First-principles data

1. 3C-SiC [No. 216], +3.6% [001]/[110] shear strain: B3LYP computed min. direct gap 6.071 eV [lab value: unstrained SiC (3C, F-43m): smallest direct gap = 6.0 eV (298 K)]
2. Mn [No. 69]: PET-OMat-S (machine-learned potential) atomic volume 11.3 Å³ per atom [lab value: Mn (I-43m): volume = 12.20 Å³/atom (diffraction)]
3. PbSrHf2O6 [I-42m]: DFT (PBE) lowest q = 0 optical phonon frequency ν_opt (minus sign if imaginary) -84.98 cm⁻¹
4. VPtS4 [No. 10]: DFT (PBE) net spin moment 0.19 μB/atom
5. hcp Sn: GFN1-xTB (tight binding) atomic volume 20.1 Å³ per atom [lab value: Sn (I41/amd): volume = 27.06 Å³/atom (298 K, diffraction)]
6. SiO2 [No. 180]: DFT (PBE) (remark: doubtful: it includes the strain energy of another functional's geometry) E_f -2.76 eV per atom [lab value: SiO2 (P3221): formation enthalpy = -910.6 kJ/mol (298.15 K, CODATA key value)]
7. HgZnS2 [No. 156], under uniaxial strain of +1.6% in the [0001] direction, other dimensions fixed: PBEsol+U computed min. direct gap 0.175 eV
8. Ta6VSiC4 [P-6m2]: DFT-LDA net spin moment 0.10 μB/atom
9. GaAlNP [No. 156]: HSE03 computed E_g 0.00 eV
10. FeB-type YNi, P = 2.5 GPa: DFT (PBEsol) computed E_g 0.00 eV
11. CoRhBO4 [No. 62]: DFT (r2SCAN) net spin moment 0.00 μB/atom
12. NbC [No. 186]: DFT (r2SCAN) electronic density of states near the Fermi level (within about 0.4 eV) 0.433 states/eV per atom
13. SnPbGeSi [No. 25], under biaxial strain of +1.5% in the (001) plane: PET-OMAD-S (machine-learned potential) E_strain 2.400 meV/atom, mean in-plane stress (negative in compression) 0.859 GPa
14. SnGe4Te5 [No. 8]: DFT (r2SCAN) minimum first-shell distance around Te 2.811 Å, longest Te bond length in the first coordination shell 3.399 Å
15. LaIr2 [No. 227]: PET-OMAD-S (machine-learned potential) atomic volume 18.7 Å³ per atom [lab value: volume = 18.92 Å³/atom (diffraction)]
16. Nb2S5 [C2/m]: DFT (PBEsol) atomic volume 24.4 Å³ per atom
17. TiNb5C3N3 [No. 8], (010)-plane biaxial strain: -2.4%, cell clamped out of plane: DFT (PBE) electronic density of states near the Fermi level (within about 0.4 eV) 0.376 states/eV per atom, E_strain 28.91 meV/atom, mean in-plane stress (negative in compression) -18.73 GPa
18. HfMo2IrO8 [No. 12]: TPSS electronic density of states near the Fermi level (within about 0.4 eV) 0.280 states/eV per atom, spin polarization around the Fermi energy 75.27 %, maximum site-projected spin moment 1.325 μB
19. Sr2ScS3F [No. 107]: DFT (PBE) (remark: doubtful) hole conductivity effective mass (directional harmonic mean) 0.590 m_0
20. YAlN2 [P-4m2]: MACE-MPA-0+D3(BJ) (machine-learned potential) C44 21.81 GPa
21. Sc2GaAlS6 [No. 146], -1% uniaxial deformation along [0001]: DFT (PBEsol) computed min. direct gap 1.823 eV
22. Ti5TaC6 [C2/m]: DFT (PBEsol) average nearest-neighbor distance at the 6-coordinate Ta site 2.177 Å
23. AlPO4 [No. 82], +1.2% uniaxial deformation along [110]: DFT (PBEsol) atomic volume 16.0 Å³ per atom [lab value: unstrained AlPO4 (P3121): volume = 12.86 Å³/atom (diffraction)]
24. FeCoNi2 [Pmm2], -1% biaxial strain in the (001) plane: DFT (PBE) electronic density of states near the Fermi level (within about 0.2 eV) 0.710 states/eV per atom, spin polarization around the Fermi energy -55.61 %, maximum site-projected spin moment 2.737 μB